DFT results

crystal  symmetry  system  observed  method  remark  result
tetragonal BaAuIn3 intermetallic  I4mm, no. 107  (100) slab, film thickness 7.1 Å  -  r2SCAN meta-GGA  doubtful  N(E) within ~0.2 eV of E_F 0.511 states/eV per atom
ferroelectric LiTaO3  R3c  Au substituting for Ta, 1 in 14  undoped LiTaO3 (R3c): band gap = 4.7 eV  r2SCAN meta-GGA  -  calculated width of the largest electronic gap close to E_F 2.202 eV; calculated energy separation between the highest filled and lowest empty states 2.202 eV
cubic Rb2KCoH6 (rubidium potassium cobalt hydride)  Fm-3m, no. 225  (110) slab, film thickness 11.7 Å  -  r2SCAN meta-GGA  -  surface energy σ 0.4 J/m^2
C15 TiCo2  -  -  -  r2SCAN meta-GGA  doubtful  N(E) within ~0.4 eV of E_F 1.092 states/eV per atom; spin polarization ratio near the Fermi energy -30.78 %; maximum atom-resolved spin moment 1.481 Bohr magnetons
tetragonal HfWAg intermetallic  P4/nmm, no. 129  -  -  HISS  -  calculated bandgap energy 0.0 eV
hexagonal IrRh3Cu3 intermetallic  P6_3/m, no. 176  -  -  r2SCAN meta-GGA  -  N(E) within ~0.4 eV of E_F 0.989 states/eV per atom
chalcopyrite copper thiogallate  I-42d, no. 122  -  band gap = 2.4 eV (chalcopyrite)  rMS-RPBEl  -  calculated width of the largest electronic gap close to E_F 1.100 eV; calculated energy separation between the highest filled and lowest empty states 1.100 eV
tetragonal La5Ag2In intermetallic  I4/mcm, no. 140  -  -  OFR2  -  N(E) within ~0.4 eV of E_F 1.342 states/eV per atom
tetragonal Cs2NiPdC4N4Br2  I4/mmm, no. 139  -  -  r2SCANh  -  maximum atom-resolved spin moment 1.664 Bohr magnetons
hexagonal Au5Cu intermetallic  P-62m, no. 189  point defect Ag(Au) (next to 9 Au and 3 Cu), 1 in every 30 substituted  -  r2SCAN meta-GGA  -  ΔE_sub -0.1 eV
tetragonal Mg5Rh4In intermetallic  P4/mmm, no. 123  point defect V(In)×, 40-atom cell, chemical potentials of the pure elements  -  PET-OMat-S (machine-learned potential)  -  formation enthalpy 0.8 eV
Sc2InN3  Pmmn  (010) surface, 6.8 Å film  -  DFT (PBEsol)  -  E_vac − E_VBM 4.0 eV
trigonal Sc3Zn2Ga intermetallic  P-3m1, no. 164  (11-20) slab, film thickness 7.0 Å  -  BEEF-vdW  -  WF 4.1 eV
triclinic Zr5N2 (zirconium nitride)  P-1, no. 2  point defect Hf(Zr) (site 2 of 3), 1 in every 20 substituted  -  HSE06 hybrid DFT  -  N(E) within ~0.4 eV of E_F 0.456 states/eV per atom
hexagonal Hf4GeC2P  P-6m2, no. 187  (11-20) slab, film thickness 5.0 Å  -  r2SCAN meta-GGA  -  surface energy σ 2.4 J/m^2
triclinic CoPt4Cu5 intermetallic  P-1, no. 2  -  -  MS-B86bl  -  N(E) within ~0.2 eV of E_F 0.862 states/eV per atom; spin polarization ratio near the Fermi energy -49.30 %; maximum atom-resolved spin moment 2.146 Bohr magnetons